{"compound": "fluorite CdF2", "space_group": "Fm-3m", "system": "at the lattice parameters of CaF2", "method": "HSE06@PBE", "calculated direct gap Eg,dir [eV]": 5.582, "measured": "unstrained CdF2 (Fm-3m): smallest direct gap = 8.7 eV"}
{"compound": "NaBiSeTe", "space_group": "R3m", "method": "GW (G₀W₀@PBE)", "calculated direct gap Eg,dir [eV]": 1.990}
{"compound": "Mg3ZnTe4", "space_group": "P-43m", "system": "-2% biaxial strain in the (111) plane", "method": "TPSS", "calculated direct gap Eg,dir [eV]": 2.025}
{"compound": "In4TeSeS2", "space_group": "P3m1", "method": "r2SCAN+D3(BJ)+SOC", "calculated direct gap Eg,dir [eV]": 0.322}
{"compound": "Mg2GeO2S2", "space_group": "Cm", "system": "+1.2% (001) biaxial strain", "method": "PBEsol", "calculated direct gap Eg,dir [eV]": 1.080}
{"compound": "LiI", "space_group": "Fm-3m", "system": "P = 2 GPa", "method": "HSE06@PBE", "calculated direct gap Eg,dir [eV]": 5.604, "measured": "LiI (NaCl structure, Fm-3m) at ambient pressure: band gap = 6.1 eV"}
{"compound": "WZ InAs", "method": "HSE06", "calculated direct gap Eg,dir [eV]": 0.541, "measured": "InAs (wurtzite, P63mc): band gap = 0.48 eV (nanostructure, 10 K, polarized photocurrent spectroscopy)"}
{"compound": "W3MoS8", "space_group": "Imm2", "system": "-3% uniaxial deformation along [100]", "method": "rev-vdW-DF2", "calculated direct gap Eg,dir [eV]": 1.427, "measured": "Mo0.25W0.75S2 (alloy, P63/mmc): band gap = 2.27 eV (1 layer, 300 K, scanning tunnelling spectroscopy)"}
{"compound": "Sc2InAlN4", "space_group": "P3m1", "method": "GW (G₀W₀@PBE)", "calculated direct gap Eg,dir [eV]": 2.428}
{"compound": "Mo2S3Se", "space_group": "P3m1", "method": "GFN1-xTB (tight binding)", "remark": "doubtful: it relaxed to a cell whose proportions differ from the given one's by over 8%", "calculated direct gap Eg,dir [eV]": 0.454}
{"compound": "zinc-blende GaAs", "space_group": "F-43m", "system": "-1.5% uniaxial deformation along [111]", "method": "GW (G₀W₀@PBE)", "calculated direct gap Eg,dir [eV]": 0.523, "measured": "unstrained GaAs (F-43m): band gap = 1.43 eV (bulk)"}
{"compound": "Pb2ZrTiO6", "space_group": "Amm2", "method": "PBEsol", "calculated direct gap Eg,dir [eV]": 2.200}
{"compound": "In3Ga3PAs5", "space_group": "Pmm2", "system": "+0.75% uniaxial deformation along [001]", "method": "PBEsol0", "calculated direct gap Eg,dir [eV]": 1.481}
{"compound": "GaAl7P8", "space_group": "Pm", "system": "-1% uniaxial deformation along [010]", "method": "HSE06", "calculated direct gap Eg,dir [eV]": 2.673}
{"compound": "Mg4SeTe3", "space_group": "P3m1", "system": "-1% (0001) biaxial strain", "method": "PW91", "calculated direct gap Eg,dir [eV]": 1.986}
{"compound": "β-Si3N4", "space_group": "P6_3/m", "system": "P = 20 GPa", "method": "HSE06@PBE", "calculated direct gap Eg,dir [eV]": 6.297, "measured": "Si3N4 (Fd-3m) at ambient pressure: band gap = 4.85 eV (powder, soft X-ray emission and absorption)"}